First-principles data

ZrPd2O6 (P-31m, no. 162), +1% axial strain along [1-100] at fixed cross-section; ωB97X (remark: doubtful: the k-points may have missed a band edge, or a crossing of bands); theoretical band gap: 7.7 eV
Cs5F4Cl (C2/m, no. 12); HSE06; theoretical band gap: 6.5 eV
LaCN2I (P21/m, no. 11); HSE06; theoretical band gap: 3.2 eV
Y2O2Se (yttrium oxyselenide) (P-3m1, no. 164), -1% uniaxial strain parallel to [11-20]; HSE06; theoretical band gap: 3.2 eV
TaRh2Ni (P4/mmm); r²SCAN; theoretical band gap: 0.0 eV
CaNiGeSi2 (I4mm); HSE03; theoretical band gap: 0.0 eV
In4NAs3 (P3m1, no. 156), in the In4NP3 lattice; r2SCAN+SOC; theoretical band gap: 0.0 eV
BaSbO3 (R-3, no. 148), -1.5% equibiaxial strain in (11-20); evGW@r2SCAN; theoretical band gap: 1.9 eV [lab value: unstrained BaSbO3 (breathing-distorted cubic perovskite, Fm-3m): smallest direct gap 2.54 eV (powder, 300 K, diffuse reflectance spectroscopy)]
Mg7CdO8 (R-3m, no. 166); r²SCAN; theoretical band gap: 3.1 eV
La2CoSn (R3m); LDA; theoretical band gap: 0.0 eV
TlSnF3 (R-3); r2SCAN0; theoretical band gap: 4.8 eV
HgInPS (R3m, no. 160); GW (G0W0 from r2SCAN); theoretical band gap: 0.8 eV